Simulation summary

inverse spinel Mg2SnO4 (Imma), (001) surface
functional: r2SCAN
γ_surf: 1.40 J m-2

olivine-type cadmium orthogermanate
functional: r2SCAN+rVV10
splitting between the lowest and next conduction bands at the conduction band minimum: 2.16 eV
smallest energy separation to the next band among states near the valence band maximum: 0.00 eV
lowest hole effective mass in any crystal direction: 1.08 m_e
largest principal effective mass of holes: 6.82 m_e
splitting between the spin-up and spin-down valence band maxima: 0.00 eV
energy separation between the highest and second-highest valence bands at the VBM k-point: 0.07 eV

tetragonal Ti2V2Ni(103) (I4/mmm), treated as non-magnetic
functional: r2SCAN
γ_surf: 2.29 J m-2

beta-indium monoselenide
functional: rev-vdW-DF2
computed VBM–CBM gap: 0.00 eV
experimental value: band gap 1.34 eV (as the energy of the lowest free exciton, at 17 K, by optical absorption, on a single crystal)

orthorhombic ZnAlSbTe (Pmm2)
functional: r2SCAN+rVV10
shear modulus: 28 GPa
Young's modulus E: 71 GPa

tetragonal IrCu2Ga7(101) (P4/mnc)
functional: r2SCAN
γ_surf: 0.98 J m-2

orthorhombic Y4O4S3(101) (Amm2)
functional: r2SCAN+rVV10
γ_surf: 1.16 J m-2

orthorhombic TmZr2Sn (Cmcm)
functional: r2SCAN
E_form: -0.52 eV per atom

tetragonal Lu2RuCu3Si4 (P-4m2), pair: Cu Ru
functional: PET-MAD, in a cluster expansion on structures that the potential relaxed and DFT didn't
cluster-expansion antisite content at 1000 K based on a machine-learning force field: 75 %
ordering energy ΔE_ord (CE trained on ML potential energies): -4 meV per atom

InGeSe (R-3m)
functional: Boltzmann equation in r2SCAN+rVV10
coherence fraction κC/(κP + κC) at 300 K from r2SCAN BTE calculations: 0.36 %
r2SCAN Boltzmann-transport lattice thermal conductivity anisotropy (highest/lowest direction) at 300 K: 8.42
minimum over directions of the lattice thermal conductivity κl at 300 K from r2SCAN Boltzmann transport: 1.93 W/m·K
average phonon linewidth-to-frequency ratio at 300 K from the Boltzmann transport equation with r2SCAN: 0.59 %
mean phonon thermal conductivity κph at 300 K and 20 nm grain size calculated using r2SCAN with van der Waals corrections: 2.67 W/m·K

CaGa2Se4 (I-4)
functional: r2SCAN+rVV10
cell volume per atom: 25.9 Å^3/atom
experimental value: CaGa2Se4 (Fddd): volume 25.00 Å³/atom (diffraction)

ThAsTe (P4/nmm)
functional: r2SCAN
E_form: -1.36 eV per atom